Ca1 Cd1 F4 (C2/m) by PBEsol+D3 (remark: doubtful) -> directionally averaged hole effective mass (harmonic mean) 4.118 mₑ
WSeS (P-6m2) by vdW-DF-C09 -> calculated largest spacing between adjacent energy levels near the Fermi level 0.736 eV, calculated gap between the highest occupied and lowest unoccupied levels 0.736 eV; vs measured: WSeS (P3m1): optical gap 1.89 eV (film, 1 layer, 4 K, reflectance contrast and photoluminescence)
Ga1 P1 (110) surface, 9.6 Å thick film by RPBE -> ionization potential (IP) 5.32 eV; vs measured: ionisation energy 6.01 eV ((110) face)
MgZnO2 (P3m1), neutral Zn vacancy (site 2 of 2), 32-atom cell by GGA-PBE -> net spin magnetic moment per cell 1.97 μB, highest spin magnetic moment among all atomic sites 0.352 μB
Al2 Bi1 Ga5 O12 (R3) by SevenNet-l3i5 (machine-learned potential) -> C44 59.74 GPa, maximum zone-centre phonon frequency ω<sub>max</sub> of the modelled cell 696.5 1/cm, VRH Poisson's ratio 0.315, longitudinal wave speed c<sub>L</sub> in a polycrystal 6.388 km/s, transverse sound velocity v<sub>t</sub> of the polycrystalline aggregate 3.319 km/s, Debye characteristic temperature from elastic data 505.8 K
Bi3 S6 Sb1, neutral sulfur-site vacancy (V<sub>S</sub>) (site 3 of 6) in a sheet, 30-atom supercell, referenced to the pure elements by AM05 -> energy of formation 1.32 eV
LuIn2GaO6 (R3), neutral In-on-Ga antisite, 40-atom cell, from the pure elements by GGA-PBE -> energy of formation 0.68 eV
ordered Ge<sub>0.5</sub>Si<sub>0.5</sub>O<sub>2</sub> (110) surface (C222<sub>1</sub>), 15.2 Å thick film by GGA-PBE -> electron affinity (EA) 4.13 eV